{"compound": "FeCo4Ga", "space_group": "P3m1", "method": "a learned potential, quasi-harmonic to first order, on a structure that the potential relaxed and DFT didn't", "orientationally averaged coefficient of linear thermal expansion α at room temperature from a machine-learned interatomic potential [ppm/K]": 10.4, "mean αL (ML potential, 300–1000 K) [ppm/K]": 11.1, "average Grüneisen parameter at room temperature from a machine-learning potential": 1.70, "thermal pressure coefficient αK_T at room temperature (MLIP) [MPa/K]": 5.67, "lattice thermal expansion coefficient (1/a)(da/dT) at room temperature with an ML potential [ppm/K]": 10.3, "coefficient of thermal expansion in the b direction at room temperature calculated with a machine learning interatomic potential [ppm/K]": 10.3}
{"compound": "Ag4HgGe2S7", "space_group": "Cc", "method": "a learned potential, quasi-harmonic to first order, on a structure that the potential relaxed and DFT didn't", "orientationally averaged coefficient of linear thermal expansion α at room temperature from a machine-learned interatomic potential [ppm/K]": 8.9, "mean αL (ML potential, 300–1000 K) [ppm/K]": 9.6, "average Grüneisen parameter at room temperature from a machine-learning potential": 0.81, "thermal pressure coefficient αK_T at room temperature (MLIP) [MPa/K]": 1.38}
{"compound": "MgTi2O5", "space_group": "Cmcm", "method": "a learned potential, quasi-harmonic to first order, on a structure that the potential relaxed and DFT didn't", "orientationally averaged coefficient of linear thermal expansion α at room temperature from a machine-learned interatomic potential [ppm/K]": 6.6, "mean αL (ML potential, 300–1000 K) [ppm/K]": 8.2, "average Grüneisen parameter at room temperature from a machine-learning potential": 1.29, "thermal pressure coefficient αK_T at room temperature (MLIP) [MPa/K]": 3.43, "lattice thermal expansion coefficient (1/a)(da/dT) at room temperature with an ML potential [ppm/K]": 2.3, "coefficient of thermal expansion in the b direction at room temperature calculated with a machine learning interatomic potential [ppm/K]": 7.3, "measured": "linear thermal expansion coefficient = 10.2 10⁻⁶/K (pseudobrookite, 298 to 873 K, in situ neutron powder diffraction), linear thermal expansion coefficient = 8.22 10⁻⁶/K (298 to 773 K)"}
{"compound": "La3Te4", "space_group": "I-43d", "method": "a learned potential, quasi-harmonic to first order, on a structure that the potential relaxed and DFT didn't", "orientationally averaged coefficient of linear thermal expansion α at room temperature from a machine-learned interatomic potential [ppm/K]": 14.9, "mean αL (ML potential, 300–1000 K) [ppm/K]": 15.1, "average Grüneisen parameter at room temperature from a machine-learning potential": 2.07, "thermal pressure coefficient αK_T at room temperature (MLIP) [MPa/K]": 2.67, "lattice thermal expansion coefficient (1/a)(da/dT) at room temperature with an ML potential [ppm/K]": 14.9, "coefficient of thermal expansion in the b direction at room temperature calculated with a machine learning interatomic potential [ppm/K]": 14.9, "measured": "Grüneisen parameter = 1.76 (295 K, experimental thermodynamic value from Delaire et al. 2009)"}
{"compound": "BaMn2O(PO4)2", "space_group": "Pnma", "method": "a learned potential, quasi-harmonic to first order, on a structure that the potential relaxed and DFT didn't", "orientationally averaged coefficient of linear thermal expansion α at room temperature from a machine-learned interatomic potential [ppm/K]": 7.3, "mean αL (ML potential, 300–1000 K) [ppm/K]": 8.6, "average Grüneisen parameter at room temperature from a machine-learning potential": 0.95, "thermal pressure coefficient αK_T at room temperature (MLIP) [MPa/K]": 2.02, "lattice thermal expansion coefficient (1/a)(da/dT) at room temperature with an ML potential [ppm/K]": 10.8, "coefficient of thermal expansion in the b direction at room temperature calculated with a machine learning interatomic potential [ppm/K]": 13.7}
{"compound": "Zr4CoN2", "space_group": "Cmcm", "method": "a learned potential, quasi-harmonic to first order, on a structure that the potential relaxed and DFT didn't", "orientationally averaged coefficient of linear thermal expansion α at room temperature from a machine-learned interatomic potential [ppm/K]": 6.4, "mean αL (ML potential, 300–1000 K) [ppm/K]": 7.2, "average Grüneisen parameter at room temperature from a machine-learning potential": 1.51, "thermal pressure coefficient αK_T at room temperature (MLIP) [MPa/K]": 3.62, "lattice thermal expansion coefficient (1/a)(da/dT) at room temperature with an ML potential [ppm/K]": 7.3, "coefficient of thermal expansion in the b direction at room temperature calculated with a machine learning interatomic potential [ppm/K]": 6.5}
{"compound": "Dy2RhGa3", "space_group": "Cm", "method": "a learned potential, quasi-harmonic to first order, on a structure that the potential relaxed and DFT didn't", "orientationally averaged coefficient of linear thermal expansion α at room temperature from a machine-learned interatomic potential [ppm/K]": 12.4, "mean αL (ML potential, 300–1000 K) [ppm/K]": 12.7, "average Grüneisen parameter at room temperature from a machine-learning potential": 1.68, "thermal pressure coefficient αK_T at room temperature (MLIP) [MPa/K]": 3.45}
{"compound": "Cu3SiS4", "space_group": "I-42m", "method": "a learned potential, quasi-harmonic to first order, on a structure that the potential relaxed and DFT didn't", "orientationally averaged coefficient of linear thermal expansion α at room temperature from a machine-learned interatomic potential [ppm/K]": 8.4, "mean αL (ML potential, 300–1000 K) [ppm/K]": 9.4, "average Grüneisen parameter at room temperature from a machine-learning potential": 1.06, "thermal pressure coefficient αK_T at room temperature (MLIP) [MPa/K]": 2.21, "lattice thermal expansion coefficient (1/a)(da/dT) at room temperature with an ML potential [ppm/K]": 8.5, "coefficient of thermal expansion in the b direction at room temperature calculated with a machine learning interatomic potential [ppm/K]": 8.5}